{"compound": "K3SiTe3", "space_group": "C2/m", "method": "DFT (r2SCAN)", "volume [Å^3/atom]": 37.8, "measured": "volume = 37.13 Å³/atom (diffraction)"}
{"compound": "half-Heusler HfPtSn", "method": "DFT-PBE", "volume [Å^3/atom]": 21.7, "measured": "volume = 20.94 Å³/atom (diffraction)"}
{"compound": "H5IrK2", "space_group": "Fmm2", "method": "DFT (r2SCAN)", "volume [Å^3/atom]": 17.1}
{"compound": "Ag6Cs12F19", "space_group": "P-1", "method": "DFT (r2SCAN)", "volume [Å^3/atom]": 23.2}
{"compound": "AlN", "space_group": "Fm-3m", "method": "DFT-PBE", "volume [Å^3/atom]": 8.4, "measured": "AlN (P63mc): volume = 10.43 Å³/atom (diffraction)"}
{"compound": "Tl2Al4Te9", "space_group": "C2/m", "method": "r²SCAN+rVV10", "volume [Å^3/atom]": 31.7}
{"compound": "ThTe", "space_group": "P-6m2", "method": "DFT-PBE", "volume [Å^3/atom]": 31.6, "measured": "ThTe (Pm-3m): volume = 28.02 Å³/atom (diffraction)"}
{"compound": "Al6B8Ca3O24", "space_group": "R3", "method": "DFT (r2SCAN)", "volume [Å^3/atom]": 13.6}
{"compound": "NiO4W", "space_group": "P2/c", "method": "r²SCAN+U", "volume [Å^3/atom]": 10.7, "measured": "volume = 10.65 Å³/atom (diffraction)"}
{"compound": "ordered Zr0.5Ti0.5In", "space_group": "P4/mmm", "method": "DFT (r2SCAN)", "volume [Å^3/atom]": 20.6}
{"compound": "SrZn2P2", "space_group": "P-3m1", "method": "r²SCANh", "volume [Å^3/atom]": 20.5}
{"compound": "GeMnN2", "space_group": "I-42d", "method": "DFT (r2SCAN)", "volume [Å^3/atom]": 11.7}
{"compound": "Co2Mg5O8", "space_group": "Immm", "method": "r²SCAN+U", "volume [Å^3/atom]": 9.7}
{"compound": "Be2CaN2", "space_group": "P4/mbm", "method": "DFT (r2SCAN)", "volume [Å^3/atom]": 10.8, "measured": "Be2CaN2 (I4/mcm): volume = 10.64 Å³/atom (diffraction)"}
{"compound": "Fe4Li3MoO8", "space_group": "C2/m", "method": "r²SCAN+U", "volume [Å^3/atom]": 9.7}
{"compound": "B6Ni13Np2Rh8", "space_group": "Fm-3m", "method": "DFT (r2SCAN)", "volume [Å^3/atom]": 11.4}